formula	space group	system	theory	calculated band gap [eV]	experiment
zinc-blende SiC	-	uniaxially strained by +1.6% along [110]	GFN1-xTB (tight binding)	1.8	unstrained SiC (3C, F-43m): band gap = 2.36 eV (300 K)
rock-salt BaSe	Fm-3m	+0.5% biaxial strain in the (001) plane	HSE06@PBE	2.7	unstrained BaSe (Fm-3m): band gap = 3.58 eV
antifluorite Li₂S	-	ε_biax = +2.4% in the (111) plane	GLLB-SC	5.9	-
beta-HGaO2	Pmn21	-	HSE06	5.3	HGaO2 (α, orthorhombic, Pnma): optical gap = 5.27 eV (direct allowed, sol-gel film on quartz annealed at 300 C, UV-VIS absorption)
α-quartz SiO₂	P3₁21	-	r2SCAN	6.5	band gap = 9.0 eV (quartz, approximate)
C1 N1 Nb1 Ta1	P3m1	-	PBEsol	0.0	-
Be2 C1	Fm3̄m	+3% equibiaxial strain in (001), other strain components zero	PBEsol	0.6	-
beta-NaN₃	-	P = 7.5 GPa	mBJ	4.9	-
As1 K1 Zn1	P6₃/mmc	-	TASK	1.7	-
As1 Na1 Zn1	P4/nmm	ε_biax = -1.5% in the (001) plane	PBEsol	0.4	-
Y2B	R-3m	-	LDA	0.0	-
ordered Sc₀.₅Al₀.₅N	P3m1	ε_biax = +0.8% in the (0001) plane	PBEsol	3.2	-
L10 TiAl	-	uniaxially strained by -0.8% along [110]	PBEsol	0.0	unstrained TiAl (phase not stated): band gap = 0 eV (metallic, no gap)
Li1 N1 O3	R3̄c	-	PBE0@PBE	6.0	-
Al1 As2 B1	R3m	-	PBEsol	0.3	-
rock-salt BaTe	Fm-3m	+1% biaxial strain in the (110) plane	PBE+D3(BJ)	1.4	-